First-principles data

crystal, symmetry, system, functional, theoretical band gap [eV], experiment
BaSn2, "Imma, No. 74", -, HSE, 0.00, -
CaAl2Si2-type BaCd2As2, "P-3m1, No. 164", at 2 GPa, r²SCAN, 0.79, "BaCd2As2 (P-3m1) at ambient pressure: band gap = 0.73 eV (powder, photoluminescence)"
ZrSiC2, "P3m1, No. 156", -1.2% biaxial strain in the (0001) plane, r²SCAN, 0.88, -
zinc-blende GaN, -, -2.4% biaxial strain in the (001) plane, r2SCANh, 2.92, "unstrained GaN (cubic, F-43m): band gap = 3.3 eV"
WMoIrCu, "Pmmm, No. 47", -, HSE, 0.00, -
half-Heusler TaIrGe, -, "+2% biaxial strain in the (110) plane, other dimensions held", GGA-PBEsol, 0.88, "unstrained TaIrGe (cubic half-Heusler (LiAlSi-type), F-43m): band gap = 1.64 eV (ceramic, 300 K, UV-vis diffuse reflectance)"
VMoSi3Ge, "Cm, No. 8", -, HSE12, 0.00, -
La2NiP2, "I4/mmm, No. 139", -, MS2, 0.00, -
B19 TiPt, Pmma, +2% biaxial strain in the (001) plane, HSE, 0.00, -
K2NiF4-type Ca2SiO4, I4/mmm, -, PBEsol+U, 4.33, -
Cu3InSb, "P-6m2, No. 187", -, r2SCAN+rVV10, 0.00, -
gamma-P3N5, "Imm2, No. 44", -, HSE, 4.17, "P3N5 (amorphous): optical gap = 5.1 eV (film, approximate value)"
LaPdMnGe2, "I-4m2, No. 119", at 5 GPa, PBEsol+DMFT, 0.00, -
RbMgAsCl6, "P312, No. 149", -, GW (G0W0 from r2SCAN), 5.76, -
Y2InBiO7, "Ama2, No. 40", -, HLE17, 1.70, -
SrCaHf2O6, "Pmc2_1, No. 26", -, HISS, 6.88, -
K2MgH3F, "Immm, No. 71", at 3 GPa, DD-PBE0, 6.52, -
Rb2Li2MgZnSe4, "C222, No. 21", -, GW (G0W0 from r2SCAN), 3.93, -
KNaZnO2, "C2/c, No. 15", -, HSE, 3.40, -
BaHOCl, P63mc, -, optB88-vdW, 4.65, -
Na5Li3S4, "Pm, No. 6", -, WC, 2.55, -
VInF3, "Pm-3m, No. 221", -3% biaxial strain in the (111) plane, GW (G0W0 from HSE06), 3.05, -
Ta3Ru, "Pm-3n, No. 223", -, HISS, 0.00, -
In5P2AsSb2, "I-4m2, No. 119", -, SCAN0, 0.98, -
Ca3Bi2, R-3, -, r²SCAN, 0.00, -
BaSr2Ga3Sn3H3, "R3, No. 146", on the lattice of BaSr2In3Sn3H3, HSE, 0.31, -
Rh3Zn2Sb, "P-3m1, No. 164", -, HSE, 0.00, -
AlB2As3, P3m1, -, HSE, 0.90, -
AuGaSe2, "I-42d, No. 122", -, HSE, 0.23, -
Cu2NiSiO4, "P2/m, No. 10", -0.8% uniaxial strain along [001], HSE, 3.06, -
Mo4WRu3, "I4/mmm, No. 139", -, LDA+SOC, 0.00, -
Ba3Sb2O8, "R-3m, No. 166", -1.2% biaxial strain in the (0001) plane, HSE, 4.77, -